First-principles data

Formula, Space group, System, Method, Remark, Result, expt.
hexagonal Y₂F₃Cl₃, P6̄m2, -, GGA-PBEsol, doubtful, formation energy -2.85 eV per atom, -
tetragonal Zr₂SrBaO₆, P4/mmm, -, revPBE, doubtful: it includes the strain energy of another functional's geometry, formation energy -3.11 eV per atom, -
orthorhombic HfYNO₂, Pmma, -, r2SCAN meta-GGA, -, electron effective mass 0.48 electron masses, -
tetragonal SnSi₂, I4/mmm, ε_biax = -1.5% in the (110) plane, MACE-MPA-0 (machine-learned potential), -, volume 19.5 Å³ per atom, -
monoclinic PbSn₆Si₃, Cm, -, SevenNet-0 (machine-learned potential), -, bulk modulus 46 GPa, -
trigonal TaWSe₂Te₂, P3m1, -, rev-vdW-DF2, -, formation energy -0.40 eV per atom, -
hexagonal TiC (titanium carbide), P6₃mc, -, GGA-PBEsol, doubtful: the gap is so narrow that the bands may be crossed or inverted, calculated band gap 0.08 eV, -
tetragonal TiZrSr₂O₆, P4/mmm, -, MACE-MPA-0 (machine-learned potential), without LO-TO splitting, highest zone-center phonon 782 cm⁻¹, -
trigonal SnGaSrH, P3m1, -, GGA-PBE, doubtful, mean distance to the nearest neighbour 2.202 Å, -
orthorhombic InSc₂YN₄, Pmm2, "(001) biaxial strain, ε∥ = +2%, ε⊥ = 0", HSE06 hybrid DFT, -, calculated band gap 1.83 eV, -
orthorhombic SnZrO₄, Cmmm, "(010) biaxial strain, ε∥ = -3%, ε⊥ = 0", GGA-PBEsol, doubtful, "mean in-plane stress, positive in tension -20.39 GPa", -
monoclinic InAl₂GaO₆, Cm, ε_biax = +1% in the (001) plane, GGA-PBE, -, longest distance from Al to its first shell of neighbours 2.097 Å; strain normal to the (001) plane -0.755 %, -
rock-salt thulium nitride, -, [001]–[110] shear strain: +3.6%, GGA-PBE, -, mean distance to the nearest neighbour 2.413 Å; shortest distance from N to its first shell of neighbours 2.413 Å; longest distance from N to its first shell of neighbours 2.413 Å, -
InSc3O6, R3, -, optB88-vdW, doubtful, hole mass (harmonic mean over directions) 2.683 m_e, -
tetragonal SnRh₂V, I4/mmm, ε_biax = +1% in the (001) plane, r2SCAN meta-GGA, -, volume 15.4 Å³ per atom, unstrained SnRh2V (I4/mmm): volume = 15.04 Å³/atom (diffraction)
orthorhombic AuCsTe, Pmma, ε_biax = -3.6% in the (001) plane, GGA-PBEsol, -, "energy relative to the unstrained cell 8.400 meV/atom; mean in-plane stress, positive in tension -1.056 GPa", -
monoclinic MnCuSeTe, Cm, -, MACE-MPA-0 (machine-learned potential), -, elastic Debye temperature 163.3 K, -
BaMgF2Br2, Cm, -, r2SCAN meta-GGA, -, volume 23.4 Å³ per atom, -
orthorhombic Ge₃Si₅, Amm2, ε_biax = -2% in the (100) plane, Tersoff (force field), -, "energy relative to the unstrained cell 10.50 meV/atom; mean in-plane stress, positive in tension -4.131 GPa", -
rhombohedral CsAsF₆ (cesium hexafluoroarsenate), R3̄, -, PBE0@PBE, -, calculated band gap 9.13 eV, -
hexagonal V₂ScN₂Cl, P6̄m2, -, GGA-PBEsol, -, formation energy -1.22 eV per atom, -
trigonal Cd₂STe, P3m1, ε_biax = -0.75% in the (0001) plane, Stillinger-Weber (force field), -, lowest optical phonon at the zone centre (negative if imaginary) 72.21 cm⁻¹, -
O3-NaCrO2, R-3m, -, GGA-PBEsol, not the ground state, lattice constant a 2.986 Å; lattice constant c 15.77 Å; density 4.375 g/cm³; mean distance to the nearest neighbour 2.093 Å, "a = 2.96, c = 15.94 Å (O3)"
trigonal Al₂InN₃, P3m1, -, DFT-LDA, -, volume 11.8 Å³ per atom, -
orthorhombic TiHfCuAs₃, Pmm2, -, PET-OMat-S (machine-learned potential), -, shear modulus (Hill average) 40.07 GPa; Young's modulus (Hill average) 107.1 GPa; Poisson's ratio (Hill average) 0.336; longitudinal speed of sound in a polycrystal 4.444 km/s; transverse speed of sound in a polycrystal 2.208 km/s; elastic Debye temperature 285.1 K, -
monoclinic In₄ISe₂S, Cm, at a pressure of 1 GPa, GGA-PBEsol, -, density of states within about 0.2 eV of the Fermi level 0.458 states/eV per atom, -
tetragonal AlTlSb₂, P4̄m2, [100]–[001] shear strain: +1.5%, PET-OMAD-S (machine-learned potential), -, lowest optical phonon at the zone centre (negative if imaginary) 38.17 cm⁻¹, -
PtCo3SiGe3, Pm, -, GGA-PBEsol, doubtful: it includes the strain energy of another functional's geometry, formation energy -0.41 eV per atom, -
monoclinic AlGa₅P₃As₃, Cm, +1% uniaxial deformation along [100], HSE06@PBE, -, calculated band gap 1.87 eV, -
orthorhombic SnHf₂Ca₂Cl₅, Immm, -, GGA-PBEsol, -, calculated band gap 0.00 eV, -
PbZnTe2, P-4m2, -, GGA-PBEsol, doubtful: the cell is unstable against strain in DFT, elastic constant C11 46.81 GPa; elastic constant C12 21.23 GPa; elastic constant C13 34.49 GPa; elastic constant C33 62.65 GPa; elastic constant C44 -19.28 GPa, -
cubic Cu₂Se (copper(I) selenide), Fm3̄m, in the unit cell of Cu₂S, GGA-PBE, -, bulk modulus 154 GPa, -